TlGeSbI₆ (space group P312, trigonal) / HSE06 hybrid DFT / theoretical smallest direct gap: 2.183 eV
SnS$_{2}$ (space group #166), using the ZrS$_{2}$ cell parameters / HSE06 hybrid DFT / theoretical smallest direct gap: 2.145 eV; vs experiment: unstrained SnS2 (CdI2 type, P-3m1): smallest direct gap = 2.88 eV (single crystal, forbidden direct transitions, optical absorption)
CdHg3Se2Te2 (space group Cmm2) / PET-OMat-S (machine-learned potential) / lowest Γ-point phonon frequency excluding acoustic modes (imaginary reported as negative): 11.42 cm⁻¹
WNi$_{4}$ (space group #166) / HISS (remark: doubtful: the cell isn't fully relaxed) / density of electronic states g(E) within roughly 0.2 eV on either side of the Fermi level: 0.481 states/eV per atom / DOS spin polarization near E$_{F}$: -19.93 % / largest single-site spin moment (m$_{max}$): 0.956 μB
Sb$_{2}$S$_{2}$Se (space group #166), ε$_{biax}$ = -2.25% in the (0001) plane, all other strains zero / r²SCAN+D3(BJ) / lowest Γ-point phonon frequency excluding acoustic modes (imaginary reported as negative): 58.18 cm⁻¹
β-WP$_{2}$, (100) in-plane biaxial strain of -1% / HSEsol+SOC / theoretical E$_{gap}$: 0.0 eV; vs experiment: unstrained WP2 (Cmc21): band gap = 0 eV (a metal, no gap)
CdSnN$_{2}$ (space group #166) / MVS / theoretical smallest direct gap: 1.056 eV
ordered Nb$_{2}$W$_{0.5}$Mo$_{0.5}$ (space group #164) / r2SCAN meta-GGA / (ρλ)_c: 6.063 10⁻¹⁶ Ω m²
LiAlSn2O6 (space group R3) / DFT (PBEsol) / c$_{44}$: 86.45 GPa / maximum phonon frequency at Γ (simulation cell): 689.7 cm⁻¹ / Poisson's ratio (Hill): 0.238 / polycrystalline P-wave velocity: 6.740 km s⁻¹ / polycrystalline shear wave velocity: 3.953 km s⁻¹ / Debye temperature Θ$_{D}$ from the average sound velocity: 593.7 K
Sn$_{2}$OH$_{2}$ (space group #12) / vdW-DF / electron effective mass m*: 0.48 m0
cubic BN, +2.4% axial strain in the [001] direction / r2SCAN meta-GGA / cell volume per atom: 6 A^3/atom; vs experiment: unstrained BN (F-43m): volume = 5.91 Å³/atom (diffraction)
Pb$_{5}$Te$_{3}$SSe (space group #8) / DFT (PBEsol) / cell volume per atom: 31 A^3/atom
C3Ge2Si (space group Imm2) / PET-MAD-S 1.6 (machine-learned potential) / ΔE$_{f}$: 0.5 eV per atom
γ-TiAl (space group #123) / r2SCAN meta-GGA (remark: without LO-TO splitting) / maximum zone-center phonon frequency (no LO-TO splitting): 317 cm⁻¹
TlVF$_{6}$ (space group #166) / PET-MAD-S 1.6 (machine-learned potential) / ΔE$_{f}$: -2.8 eV per atom
Ba$_{2}$N$_{2}$Cl (space group #15) / DFT (PBEsol) / density of electronic states g(E) within roughly 0.2 eV on either side of the Fermi level: 0.444 states/eV per atom
HfNbCSn (space group P-6m2) / PET-MAD-S 1.6 (machine-learned potential) / cell volume per atom: 17 A^3/atom
Ca$_{2}$CdTe$_{2}$S (space group #71) / DFT-LDA / hole effective mass (harmonic mean over directions): 0.472 m0
RbKH2Cl4 (space group I422) / r²SCAN+D4 / electron effective mass m*: 0.43 m0
CaO$_{2}$ (space group #205) / r2SCAN meta-GGA / ΔE$_{f}$: -2.1 eV per atom; vs experiment: CaO2 (I4/mmm): formation enthalpy = -661 kJ/mol (298 K)
ε-InSe, +0.5% axial strain in the [11-20] direction / HSE06+D3 / theoretical smallest direct gap: 1.184 eV / E(ε) − E(0): 0.137 meV per atom / uniaxial tensile stress (negative in compression): 0.295 GPa; vs experiment: unstrained InSe (P-6m2): band gap = 1.31 eV (4 K, near-band-edge photoluminescence peak)
VSn2S3Se3 (space group R3) / HSE06+D3(BJ) / density of electronic states g(E) within roughly 0.2 eV on either side of the Fermi level: 0.217 states/eV per atom
BaPdCuGa (space group #160), (0001) in-plane biaxial strain of -3% / r2SCAN meta-GGA (remark: without LO-TO splitting) / maximum zone-center phonon frequency (no LO-TO splitting): 232 cm⁻¹
ZrVN2 (space group Pmma), on the lattice of ZrTiN2 / r2SCAN meta-GGA / net magnetic moment μ: 0.3 Bohr magnetons per atom
AgAlC4P2N2 (space group Cmm2) / DD-PBE0 / theoretical E$_{gap}$: 5.9 eV
AuCuSb (space group #216) / HSE06 hybrid DFT / bulk elastic modulus: 89 GPa
cinnabar HgTe / HSE06 hybrid DFT / theoretical E$_{gap}$: 1.4 eV; vs experiment: HgTe (zincblende, F-43m): band gap = 0.0 eV (298 K, zero-gap, direct)
CaAgGaSe2S (space group P1) / DFT (PBEsol) / ΔE$_{f}$: -0.9 eV per atom
chalcopyrite AgGaS$_{2}$, +1.5% axial strain in the [001] direction / r2SCAN meta-GGA (remark: without LO-TO splitting) / maximum zone-center phonon frequency (no LO-TO splitting): 356 cm⁻¹; vs experiment: unstrained AgGaS2 (I-42d): highest zone-centre phonon = 368.3 cm⁻¹ (E(TO) mode)
Ti$_{4}$AsSbBi$_{2}$ (space group #10) / DFT (PBEsol) / bulk elastic modulus: 95 GPa
1T-SiTe$_{2}$ / r²SCAN+SOC (remark: doubtful) / density of electronic states g(E) within roughly 0.2 eV on either side of the Fermi level: 0.378 states/eV per atom / ⟨v$_{F}$⟩: 4.743 10⁵ m/s
VWCuPt (space group #47) / BEEF-vdW / cell volume per atom: 14 A^3/atom